Simulation summary

* trigonal BiCaCsBr6 in P-31c: r2SCAN0 (remark: doubtful: it includes the strain energy of another functional's geometry) E − E(P312 ordering) -0.004 meV atom⁻¹
* C8H5NiS5 in P21: rVV10 (remark: without LO-TO splitting) highest-frequency Γ mode without LO–TO splitting 3169 1/cm
* cubic Rh2CrS4 in Fd-3m: vdW-DF2 formation enthalpy -0.58 eV per atom
* cubic BiScPb2O6 in Fm-3m, keeping the Ba2ScBiO6 lattice: PBEsol calculated E_gap 1.76 eV
* wurtz-stannite CdCu2SiS4, pressure: 7.5 GPa: PET-OMat-S (machine-learned potential) atomic volume 18.0 Å^3/atom [measured: CdCu2SiS4 (Pmn21) at ambient pressure: volume 19.24 Å³/atom (diffraction)]
* tetragonal In2Pt5Sc in I4/mmm, under biaxial strain of +1.5% in the (001) plane: PET-OMAD-S (machine-learned potential) atomic volume 16.5 Å^3/atom
* Pt2Al3 in P-3m1, +1.2% uniaxial strain along [0001]: LDA atomic volume 15.7 Å^3/atom
* Heusler GaMnCo2: r2SCAN atomic volume 11.5 Å^3/atom